First-principles data

## monoclinic ordered Nb0.5Ta0.5O2 (space group P2_1/c), P = 4 GPa
PBE results
unit cell dimension a: 5.058 angstrom
length of lattice vector b: 5.097 angstrom
c-axis length: 5.036 angstrom
ρ_calc: 8.661 g/cc
⟨dNN⟩: 2.030 angstrom
avg. NN distance at the Ta site (6 neighbors): 2.043 angstrom

## hexagonal Sn2V (space group P6_422), +3.6% axial strain in the [0001] direction
PBEsol results
unit cell dimension a: 5.174 angstrom
c-axis length: 7.547 angstrom
ρ_calc: 8.211 g/cc
⟨dNN⟩: 2.920 angstrom
minimum first-shell distance around Sn: 2.920 angstrom
longest center-to-vertex distance in the Sn coordination polyhedron: 3.028 angstrom

## hexagonal In2CdGeO6 (space group P-6m2)
r²SCAN results
unit cell dimension a: 3.483 angstrom
c-axis length: 12.41 angstrom
ρ_calc: 6.500 g/cc
⟨dNN⟩: 1.985 angstrom

## orthorhombic ordered LaMg1.5Cd2.5 (space group Amm2)
r²SCAN results
unit cell dimension a: 6.502 angstrom
length of lattice vector b: 7.026 angstrom
c-axis length: 11.33 angstrom
ρ_calc: 5.857 g/cc
⟨dNN⟩: 2.928 angstrom

## zinc blende ZnS (space group F-43m)
PBE results
unit cell dimension a: 5.452 angstrom
ρ_calc: 3.995 g/cc
⟨dNN⟩: 2.361 angstrom
minimum first-shell distance around S: 2.361 angstrom
longest center-to-vertex distance in the S coordination polyhedron: 2.361 angstrom
experiment: a = 5.409 Å (β, 300 K), density = 4.09 g/cm³ (sphalerite)

## tetragonal In2CdSiO6 (space group P4/mmm), P = 8 GPa
PBE results
unit cell dimension a: 3.874 angstrom
c-axis length: 7.734 angstrom
ρ_calc: 6.670 g/cc
⟨dNN⟩: 2.001 angstrom
minimum first-shell distance around O: 1.657 angstrom
longest center-to-vertex distance in the O coordination polyhedron: 1.937 angstrom

## trigonal GaInCu2O4 (space group P-3m1), ε_biax = -2.4% in the (0001) plane
PBEsol results
unit cell dimension a: 3.062 angstrom
c-axis length: 11.69 angstrom
ρ_calc: 6.569 g/cc
⟨dNN⟩: 1.897 angstrom
minimum first-shell distance around In: 2.132 angstrom
longest center-to-vertex distance in the In coordination polyhedron: 2.132 angstrom

## trigonal Cu6SeS5 (space group P3m1), P = 1.5 GPa
PBE results
unit cell dimension a: 3.811 angstrom
c-axis length: 16.61 angstrom
ρ_calc: 4.932 g/cc
⟨dNN⟩: 2.231 angstrom
minimum first-shell distance around Cu: 2.201 angstrom
longest center-to-vertex distance in the Cu coordination polyhedron: 2.374 angstrom

## rhombohedral ordered Mg0.5Hg0.5S (space group R3m), ε_biax = +3% in the (0001) plane
r²SCAN results
unit cell dimension a: 4.231 angstrom
c-axis length: 19.44 angstrom
ρ_calc: 4.777 g/cc
⟨dNN⟩: 2.501 angstrom
minimum first-shell distance around Hg: 2.580 angstrom
longest center-to-vertex distance in the Hg coordination polyhedron: 2.587 angstrom

## monoclinic PtWS4 (space group P2/m), P = 0.5 GPa
r2SCAN+rVV10 results
unit cell dimension a: 5.381 angstrom
length of lattice vector b: 3.406 angstrom
c-axis length: 6.184 angstrom
ρ_calc: 7.433 g/cc
⟨dNN⟩: 2.398 angstrom
minimum first-shell distance around W: 2.382 angstrom

## monoclinic Zr5HfN6 (space group C2/m), +0.5% axial strain in the [001] direction
PBE results
unit cell dimension a: 5.599 angstrom
length of lattice vector b: 9.707 angstrom
c-axis length: 5.633 angstrom
ρ_calc: 8.270 g/cc
⟨dNN⟩: 2.276 angstrom
minimum first-shell distance around N: 2.264 angstrom

## cubic Al16Ni7Sc6 (space group Fm-3m)
PBE results
unit cell dimension a: 12.10 angstrom

## trigonal PtZrSe4 (space group P-3m1), -2% axial strain in the [11-20] direction
PBE+D3(BJ) results
unit cell dimension a: 3.726 angstrom
c-axis length: 11.14 angstrom
ρ_calc: 7.566 g/cc
⟨dNN⟩: 2.593 angstrom
minimum first-shell distance around Pt: 2.506 angstrom
longest center-to-vertex distance in the Pt coordination polyhedron: 2.517 angstrom

## monoclinic SnCdO2 (space group P2_1/m), P = 9 GPa
PBE+D3(BJ) results
unit cell dimension a: 5.009 angstrom
length of lattice vector b: 3.316 angstrom
c-axis length: 7.361 angstrom
ρ_calc: 7.189 g/cc
⟨dNN⟩: 2.100 angstrom

## rutile FeF2, -0.5% axial strain in the [001] direction
PBE results
unit cell dimension a: 4.735 angstrom
c-axis length: 3.332 angstrom
ρ_calc: 4.172 g/cc
⟨dNN⟩: 1.998 angstrom
minimum first-shell distance around Fe: 1.998 angstrom
longest center-to-vertex distance in the Fe coordination polyhedron: 2.144 angstrom
experiment: unstrained FeF2 (rutile, P42/mnm): a = 4.7, c = 3.31 Å, density = 4.28 g/cm³

## orthorhombic MoNbSi4 (space group Cmme)
PBE results
unit cell dimension a: 4.610 angstrom
length of lattice vector b: 8.054 angstrom
c-axis length: 9.190 angstrom
ρ_calc: 5.864 g/cc
⟨dNN⟩: 2.645 angstrom

## monoclinic BiTl2SbSe4 (space group C2/m)
PBEsol results
unit cell dimension a: 14.94 angstrom
length of lattice vector b: 4.197 angstrom
c-axis length: 7.270 angstrom
ρ_calc: 7.789 g/cc
⟨dNN⟩: 2.966 angstrom
cell angle beta (conventional cell): 99.31 °

## orthorhombic AlInPSb (space group Pmm2), ε_biax = +0.75% in the (010) plane
r²SCAN results
unit cell dimension a: 4.244 angstrom
length of lattice vector b: 4.265 angstrom
c-axis length: 6.085 angstrom
ρ_calc: 4.440 g/cc
⟨dNN⟩: 2.540 angstrom
minimum first-shell distance around In: 2.598 angstrom

## rhombohedral RuTiO3 (space group R3c), P = 5 GPa
r²SCAN results
unit cell dimension a: 4.830 angstrom
c-axis length: 14.94 angstrom
ρ_calc: 6.499 g/cc
⟨dNN⟩: 1.953 angstrom
minimum first-shell distance around Ti: 1.933 angstrom
longest center-to-vertex distance in the Ti coordination polyhedron: 2.093 angstrom

## NaAgSe (space group P4/nmm)
PBEsol results
unit cell dimension a: 4.199 angstrom
c-axis length: 7.199 angstrom
ρ_calc: 5.491 g/cc
⟨dNN⟩: 2.826 angstrom

## cubic ordered Cd0.75Zn0.25S (space group P-43m), P = 1.5 GPa
LDA results
unit cell dimension a: 5.616 angstrom
ρ_calc: 4.976 g/cc
⟨dNN⟩: 2.367 angstrom
minimum first-shell distance around S: 2.299 angstrom
longest center-to-vertex distance in the S coordination polyhedron: 2.479 angstrom
volumetric change: -1.961 %

## cubic antiperovskite Ca3NBi
PBEsol results
unit cell dimension a: 4.850 angstrom
ρ_calc: 4.997 g/cc
⟨dNN⟩: 2.626 angstrom
experiment: a = 4.888 Å (cubic Pm3m anti-perovskite, 305 K)

## tetragonal PdCoMn2 (space group P4/mmm), -1% axial strain in the [001] direction
PBEsol results
unit cell dimension a: 2.935 angstrom
c-axis length: 5.943 angstrom
ρ_calc: 8.930 g/cc
⟨dNN⟩: 2.518 angstrom
minimum first-shell distance around Co: 2.481 angstrom
longest center-to-vertex distance in the Co coordination polyhedron: 2.481 angstrom

## monoclinic CoMnGe2O6 (space group C2/c)
PBE+U results
unit cell dimension a: 9.918 angstrom
length of lattice vector b: 9.187 angstrom
c-axis length: 5.334 angstrom
cell angle beta (conventional cell): 102.1 °

## tetragonal Sc2YN3 (space group P4/mmm)
PBEsol results
unit cell dimension a: 3.267 angstrom
c-axis length: 13.79 angstrom
ρ_calc: 4.986 g/cc
⟨dNN⟩: 2.246 angstrom
minimum first-shell distance around Sc: 2.178 angstrom
longest center-to-vertex distance in the Sc coordination polyhedron: 2.371 angstrom

## ZrMoSi (space group P-62m), at 3 GPa
PBEsol results
unit cell dimension a: 6.988 angstrom
c-axis length: 3.450 angstrom
ρ_calc: 7.350 g/cc
⟨dNN⟩: 2.608 angstrom
avg. NN distance at the Mo site (12 neighbors): 2.864 angstrom

## La2RuAlO6 (space group P4/mmm), at 4.5 GPa
PBEsol results
unit cell dimension a: 3.827 angstrom
c-axis length: 7.639 angstrom
ρ_calc: 7.448 g/cc
⟨dNN⟩: 2.043 angstrom
minimum first-shell distance around Al: 1.828 angstrom
longest center-to-vertex distance in the Al coordination polyhedron: 1.914 angstrom

## NaKNb2O6 (space group R3), at 2 GPa
PBEsol results
unit cell dimension a: 5.581 angstrom
c-axis length: 13.74 angstrom
ρ_calc: 4.620 g/cc
⟨dNN⟩: 2.049 angstrom
avg. NN distance at the K site (6 neighbors): 2.715 angstrom
experiment: Na0.5K0.5NbO3 (alloy, Amm2) at ambient pressure: density = 4.46 g/cm³ (ceramic, hot pressed, 98.9% dense)

## orthorhombic Co3CAs (space group Cmcm)
PBE results
unit cell dimension a: 2.992 angstrom
length of lattice vector b: 9.794 angstrom
c-axis length: 7.152 angstrom

## monoclinic V2Cd2O7 (space group C2/m)
r²SCAN results
unit cell dimension a: 7.058 angstrom
length of lattice vector b: 9.063 angstrom
c-axis length: 5.005 angstrom
ρ_calc: 4.669 g/cc
⟨dNN⟩: 1.808 angstrom
cell angle beta (conventional cell): 102.9 °
experiment: a = 7.088, b = 9.091, c = 4.963 Å (on the paper's own axes)

## tetragonal ordered Sc0.6Ga0.4N (space group I4/mmm), ε_biax = -2.4% in the (001) plane
PBE results
unit cell dimension a: 3.065 angstrom
c-axis length: 22.59 angstrom
ρ_calc: 5.388 g/cc
⟨dNN⟩: 2.168 angstrom
minimum first-shell distance around Sc: 2.168 angstrom
longest center-to-vertex distance in the Sc coordination polyhedron: 2.334 angstrom

## monoclinic AlFe3La2Si (space group P2_1/c)
PBE results
unit cell dimension a: 7.047 angstrom
length of lattice vector b: 6.356 angstrom
c-axis length: 12.67 angstrom
cell angle beta (conventional cell): 91.80 °